Simulation summary

ordered Sr$_{0.75}$Ca$_{0.25}$ (space group Pm$\bar{3}$m) by GGA-PBEsol → volumetric mass density 2.571 g cm⁻³, average nearest-neighbor distance 4.105 Å, unit-cell edge length a 5.805 Å, average distance d$_{avg}$ from Ca to the 12 nearest atoms 4.105 Å, average distance d$_{avg}$ from Sr to the 12 nearest atoms 4.105 Å
ordered In$_{0.5}$Al$_{0.5}$P (space group P3m1), on the lattice of GaAlP2 by LDA → hole effective mass (harmonic mean over directions) 0.351 m₀
D022 tantalum trialuminide (space group I4/mmm) by EAM (force field) → cell volume per atom 17 Å^3/atom; vs lab value: volume = 15.75 Å³/atom (293 K, diffraction)
TaNb$_{2}$N$_{3}$ (space group P$\bar{6}$m2) by GGA-PBE (remark: doubtful: it includes the strain energy of another functional's geometry) → heat of formation -1.2 eV per atom